Simulation summary

r²SCAN + spin-orbit coupling gives Cu1 Fe1 O6 Pb2 Sr2 [Pmc2₁, orthorhombic] a magnetocrystalline anisotropy coefficient of 0.33 MJ/m³ and a MAE of 0.38 meV per magnetic atom.
r2SCAN gives Ca2 F9 Hg1 Rb3 [P-3m1, trigonal] an electron band mass of 1.10 m0.
r2SCAN predicts that Mg8In3 [C2/m] has an In 5s partial density of states at the Fermi level per eV per In atom of 0.074 and an In 5p partial density of states at the Fermi level per eV per In atom of 0.52.
Measurements on Ho1 Na1 S2 (R-3m) find a volume of 22.39 Å³/atom (293 K, diffraction). r2SCAN gives Ho1 Na1 S2 [R-3m, rhombohedral] an atomic volume of 22.3 Å3/atom.
r2SCAN gives Co6 Mg1 Y12 [Im-3, cubic] a ΔE_f of -0.06 eV per atom.
r²SCAN+U+rVV10 gives NaFe2Cl8 [C2/m] an atomic volume of 28.4 Å3/atom.
Measurements on CaMnGe2O6 (C2/c) find a band gap of 3.44 eV (powder, diffuse reflectance). HSE06 predicts that CaMnGe2O6 [C2/c] has a calculated E_gap of 2.92 eV.
r2SCAN predicts that As3 Ba2 Pd4 Sn1 [P-4m2, tetragonal] has a tin 5p occupation number per atom of 2.7, a tin 5p band centre (filled states only, Fermi level at zero) of -2.95 eV, an arsenic 4s occupation number per atom of 1.7, an arsenic 4s band centre (filled states only, Fermi level at zero) of -11.06 eV, an arsenic 4p occupation number per atom of 3.9 and an arsenic 4p band centre (filled states only, Fermi level at zero) of -3.22 eV.